DFT results

L21 MnNi2Si by PW91 => magnetization M 1.0 μB/atom
CdInAlO4 (Imma) by MACE-MPA-0 (machine-learned potential) => heat of formation -2.1 eV per atom
LiZn2InS4 (I-42m), at 0.5 GPa by DFT-PBE => calculated electronic band gap 2.1 eV
rhombohedral potassium niobate by DFT-HSE06 => calculated Eg^dir 4.596 eV
ZrWO5 (I4mm) by DFT-PBE => mass per unit volume 4.247 g/cm3, mean nearest-neighbour distance 1.879 Å, a-axis length 5.335 Å, lattice parameter c 9.754 Å, ⟨d⟩ from the Zr site to its 5 NNs 2.037 Å
Sr2HfPbO6 (Fm-3m) by DFT-PBE => effective mass of electrons 0.34 m_0
MgZnO2 (P3m1) by DFT-r2SCAN => Voigt–Reuss–Hill shear modulus 46.34 GPa, Young's modulus E in the Hill approximation 124.9 GPa, elastic modulus C11 207.7 GPa, elastic modulus C12 116.1 GPa, elastic modulus C13 102.0 GPa
ordered W0.5Mo0.5Te2, nanosheet, +1% biaxial strain in its plane by HSE06@PBE => calculated Eg^dir 1.552 eV
β-quartz silica by LAK => E − E(P6322) -9.04 meV/atom
Ru2Al9 (P21/c), at 1.5 GPa by DFT-PBE => DOS within ~0.4 eV of EF 0.376 states/eV per atom
PtS-type platinum(II) oxide, on the lattice of PdO by PET-MAD-S 1.6+D3(BJ) (machine-learned potential) => wavenumber of the lowest-lying optical phonon at the Brillouin zone centre (negative if imaginary) 150.6 cm-1
ordered WS0.5Se1.5, nanosheet, +1.6% uniaxial strain in its plane, at right angles to a shortest lattice vector, other dimensions held by DFT-PBEsol (remark: doubtful) => E_vac − E_VBM 5.5 eV
IrAuAg2 (Pmm2) by optB88-vdW => average volume per atom 17 Å3/atom
copper gallium telluride (CuGaTe2) (R3m) by DFT-PBEsol => average volume per atom 27 Å3/atom
SmNiFeIn2 (I-4m2) by DFT-PBEsol => mass per unit volume 8.070 g/cm3, mean nearest-neighbour distance 2.699 Å, a-axis length 4.232 Å, lattice parameter c 11.36 Å, ⟨d⟩ from the In site to its 4 NNs 2.544 Å
Sr2ZrSnO6 (P4/mcc) by DFT-r2SCAN => effective mass of electrons 0.44 m_0
hexagonal delafossite ScCuO2, -2.4% biaxial strain in the (10-10) plane by PET-OMat-S+D3(BJ) (machine-learned potential) (remark: without LO-TO splitting) => maximum zone-center phonon frequency (no LO-TO splitting) 793 cm-1
1T-titanium diselenide (P-3m1) by rev-vdW-DF2 (remark: without LO-TO splitting) => maximum zone-center phonon frequency (no LO-TO splitting) 298 cm-1
Ga2AlSb3 (Imm2) by DFT-PBE => Voigt–Reuss–Hill shear modulus 29.20 GPa, Young's modulus E in the Hill approximation 72.40 GPa
ordered AlP0.5As0.5 (P-4m2) by r2SCAN+D3(BJ) => heat of formation -0.7 eV per atom
Ti (Fm-3m) by AM05 => average volume per atom 17 Å3/atom; vs observed: Ti (P63/mmc): volume 17.66 Å³/atom (diffraction)
ordered InP0.5As0.5 (P-4m2), +3.6% shear strain between [110] and [001] by RPBE => energy difference ΔE with respect to the unstrained lattice 3.961 meV/atom, tangential stress 1.243 GPa
NbTaCSi (R3m) by DFT-PBEsol => DOS within ~0.2 eV of EF 0.664 states/eV per atom, mean carrier speed at the Fermi energy 5.074 10⁵ m/s
CuAu-ordered In0.5Ga0.5Sb (P-4m2), +5.4% shear strain between [110] and [001] by DFT-PBEsol => mean nearest-neighbour distance 2.689 Å, minimum first-shell distance around In 2.786 Å, longest In bond length in the first coordination shell 2.818 Å
YCI, nanosheet by DFT-PBE => DOS within ~0.2 eV of EF 0.302 states/eV per atom
AuCuSn2 (P-3m1), +1.6% biaxial strain in the (0001) plane by DFT-PBE => lattice strain perpendicular to the (0001) planes -0.950 %
CdI2-type hafnium diselenide by GW (G0W0 from PBE) => calculated Eg^dir 2.298 eV; vs observed: smallest direct gap 2.02 eV (1T, reflectivity)
CuPt-ordered Ga2AsSb (R3m), -2.25% biaxial strain in the (0001) plane by DFT-r2SCAN => a-axis length 4.084 Å, lattice parameter c 20.69 Å, mass per unit volume 5.602 g/cm3, mean nearest-neighbour distance 2.487 Å, minimum first-shell distance around Ga 2.448 Å, longest Ga bond length in the first coordination shell 2.651 Å
ZrNbAg2 (Amm2) by PET-OMat-S (machine-learned potential) => heat of formation 0.1 eV per atom
ordered In0.75Ga0.25S (P3m1), on the lattice of In3GaSe4 by PBEsol+D3 => calculated electronic band gap 0.3 eV
InAl2BP4 (P3m1) by PET-OMAD-S (machine-learned potential) => average volume per atom 19 Å3/atom
HfSi3O8 (C222) by mBJ (remark: doubtful) => hole effective mass (harmonic mean over directions) 2.646 m_0